WN2 in P-6m2 / PET-OMat-S (machine-learned potential) / bulk modulus 346 GPa
TiNbO4(0 1 0) surface in Cmmm, 10.2 Å film / WC / work function 4.3 eV
zincblende InSb / DFT-PBE / volume 36 Å³/atom; vs observed: volume = 34.12 Å³/atom (diffraction)
BiSbSeTe2 in R3m, freestanding sheet, 3 layers / PBE0@PBE (remark: doubtful) / ionization energy 5.0 eV
In2Al2PAs3(0 1 0) surface in Cm, 6.1 Å film / PET-MAD-S 1.6 (machine-learned potential) / surface energy 0.7 J/m2
HfTi2N3 in P-3m1, substitutional Sn on the Ti site, 1 in 8 / optB88-vdW / density of states within about 0.4 eV of the Fermi level 0.401 states/eV per atom
TiSn2SiO8 in C2/m / DFT-PBE / lattice constant a 9.205 Å / lattice constant b 6.116 Å / lattice constant c 4.649 Å / density 5.600 g/cm³ / mean distance to the nearest neighbour 1.895 Å / β of the conventional cell 90.41 °
TiNi5 in F-43m, neutral vacancy on the Ni sublattice (6-fold site), 24-atom cell / WC (remark: doubtful) / density of states within about 0.4 eV of the Fermi level 1.157 states/eV per atom
FeCoNi in I4mm / PET-OMat-S (machine-learned potential) / shear modulus (Hill average) 56.03 GPa / Young's modulus (Hill average) 151.4 GPa / elastic constant C11 316.0 GPa / elastic constant C12 65.42 GPa / elastic constant C13 130.7 GPa / elastic constant C33 244.3 GPa; vs observed: FeCoNi (alloy, Fm-3m): Young's modulus = 174 GPa (isotropic average from single-crystal sound velocities); FeCoNi (fcc, Fm-3m): shear modulus = 62.1 GPa
Cu(0 0 1) surface in Fm-3m, 3.6 Å film / DFT-r2SCAN / density of states within about 0.2 eV of the Fermi level 0.326 states/eV per atom
AuCu5 in P2/m / DFT-PBE / lattice constant a 4.535 Å / lattice constant b 2.711 Å / lattice constant c 6.405 Å / density 10.86 g/cm³ / mean distance to the nearest neighbour 2.569 Å / β of the conventional cell 91.11 °
β-GaAlO3(0 0 1) surface in C2/m, 16.8 Å film / HSE06@PBE / ionization energy 8.4 eV
ordered Cd0.5Hg0.5S(11-20) surface in R3m, 6.2 Å film / DFT-PBEsol / calculated smallest direct gap 1.251 eV
Si4C3Ge in Amm2 / r²SCAN+SOC / density of states within about 0.4 eV of the Fermi level 0.094 states/eV per atom
HfZr2Ti3N6 in P1, neutral vacancy on the N sublattice (next to 1 Hf, 3 Ti and 2 Zr), 36-atom cell / DFT-r2SCAN / mean outward shift of the defect site's first shell of neighbours 0.075 Å / largest shift of a host atom 0.159 Å
TaSe2 in P63/mmc, freestanding sheet, 2 layers / PBE+D3(BJ) / work function 5.4 eV; vs observed: TaSe2 (P63/mmc): work function = 5.5 eV (film, 4 layers, in-situ ultraviolet photoemission)
ReBiO4 in Cmcm / DFT (LDA) / lattice constant a 3.831 Å / lattice constant b 14.96 Å / lattice constant c 5.468 Å; vs observed: a = 3.839, b = 14.914, c = 5.534 Å (diffraction, on the paper's own axes)
wurtzite HgTe in P63mc, (10-10) surface, 4.0 Å film / DFT-HSE06 / calculated band gap 1.6 eV; vs observed: bulk HgTe (F-43m): band gap = 0 eV (a semimetal, at an unstated temperature)
ordered Hf0.5Zr0.5C in P4/mmm / DFT-PBEsol / density of states within about 0.4 eV of the Fermi level 0.156 states/eV per atom / energy of mixing from ZrC and HfC in the Fm-3m structure 4.454 meV/atom
Cd2V2O7 in C2/m, (110) surface, 5.5 Å film / DFT-PBE / mean distance to the nearest neighbour 1.808 Å / distance between the film's outermost nuclei 4.387 Å / shortest distance between two atoms 1.702 Å
Nb4VSe8 in P63/mmc, substitutional P on the Se site (3-fold site), 1 in 16 / DFT-HSE06 / net spin moment of the cell 3.729 μB / largest spin moment on one atom 1.951 μB
Ag11CuSn4 in Pmm2, substitutional Ge on the Sn site (site 1 of 4), 25% Ge / DFT-PBE / lattice constant a 4.784 Å / lattice constant b 6.023 Å / lattice constant c 10.37 Å / mean distance from the doped site to its 12 nearest neighbours 2.957 Å / change in volume per atom -1.971 %
HfSnO4 in Cmmm / DFT-PBE / calculated band gap 2.4 eV
ordered Ta0.5Nb0.5N in Pmm2, substitutional C on the N site (next to 4 Nb and 2 Ta), 25% C / DFT (LDA) / lattice constant a 2.840 Å / lattice constant b 2.939 Å / lattice constant c 5.096 Å / mean distance from the doped site to its 6 nearest neighbours 2.210 Å / change in volume per atom 1.238 %
Mg14SiGeN12 in I222 / PBE0@PBE / calculated band gap 3.2 eV
RhPt in R-3m, (11-20) surface, 8.3 Å film / PET-MAD-S 1.6 (machine-learned potential) / surface energy 2.4 J/m2
TiRuO4 in Cmmm / revTPSS / density of states within about 0.4 eV of the Fermi level 0.497 states/eV per atom / spin polarisation near the Fermi level -46.16 % / largest spin moment on one atom 1.172 μB
GeSSe in P3m1, freestanding sheet, 4 layers / PBE+D3(BJ) (remark: doubtful) / work function 6.0 eV
ordered Ga0.8Al0.2Sb in R3m / PBEsol+D3 (remark: doubtful: it includes the strain energy of another functional's geometry) / formation energy -0.1 eV/atom
B2AlP2As(11-20) surface in P3m1, 7.0 Å film / DFT-HSE06 / ionization energy 5.9 eV
face-centered cubic Au(1 1 1) surface, 11.8 Å film / PET-MAD-S 1.6 (machine-learned potential) / surface energy 0.8 J/m2; vs observed: Au (Fm-3m): mean surface energy = 1.4 J/m² (solid-vapor)
LaTe3, Sb substituting for Te (4-fold site) in a sheet, 1 in 24 / DFT-PBEsol (remark: doubtful) / work function 5.5 eV